Simulation summary

Crystal & Symmetry & Case & Functional & Remark & Atomic volume [Å^3/atom] & measured \\
\hline
Y2ZnCo3 & R-3m & - & r2SCAN & doubtful: it relaxed to a cell whose proportions differ from the given one's by over 8% & 17 & - \\
LaHfPd2 & P4/mmm & - & r2SCAN & doubtful & 21 & - \\
Cu2In3 & P-3m1, No. 164 & - & r2SCAN & - & 19 & - \\
ordered Cd0.5Zn0.5O & I-42d, No. 122 & - & MACE-MPA-0 (machine-learned potential) & - & 14 & - \\
InGa2BP4 & Cm & - & r2SCAN+D3(BJ)-ATM+SOC & - & 19 & - \\
Pt3C & R-3c, No. 167 & - & r2SCAN & - & 13 & - \\
ZrGaSe & P4/nmm, No. 129 & - & SCAN+rVV10 & - & 19 & - \\
Sc2GeC & R3m, No. 160 & - & PBEsol & - & 16 & - \\
ordered ReSTe0.75Se0.25 & R3m, No. 160 & +0.5% biaxial strain parallel to (0001) & PET-OMat-S (machine-learned potential) & - & 21 & - \\
ordered Cd0.4Hg0.6Te & R3m, No. 160 & - & PBEsol & - & 34 & - \\
Ga5N4Sb & I-4m2, No. 119 & - & GFN1-xTB (tight binding) & - & 15 & - \\
Ga4AsBi3 & I-42m, No. 121 & - & HSE06 & - & 29 & - \\
BiAlF6 & R-3 & at 16 GPa & r2SCAN & - & 11 & - \\
WMo2C3 & Amm2, No. 38 & - & PBEsol & - & 10 & - \\
CdFe2SiP & I4mm, No. 107 & - & r2SCAN-L & - & 14 & - \\
kotulskite (palladium monotelluride) & - & +0.5% biaxial strain parallel to (0001) & N12 & - & 21 & unstrained PdTe (P63/mmc): volume = 21.17 Å³/atom (diffraction) \\
discandium carbide & P-3m1, No. 164 & -0.5% biaxial strain parallel to (0001) & PBEsol & - & 17 & - \\
Zn3GaAlS6 & R3m, No. 160 & - & r2SCAN+D3(BJ)-ATM & - & 19 & - \\
LaLuCu2O2Te2 & P4mm, No. 99 & - & r2SCAN & - & 19 & - \\
Si2GeAl & Cm, No. 8 & - & r2SCAN & - & 17 & - \\
Ca8LiPd3 & P422, No. 89 & - & r2SCAN & - & 29 & - \\
MnAu2Ga & Fm-3m & +1.2% uniaxial strain along [110] & r2SCAN & - & 16 & - \\
MnIrTe & F-43m & - & MACE-MPA-0 (machine-learned potential) & - & 19 & - \\
BaSc2Zn2 & Cmmm, No. 65 & - & PBEsol & - & 26 & - \\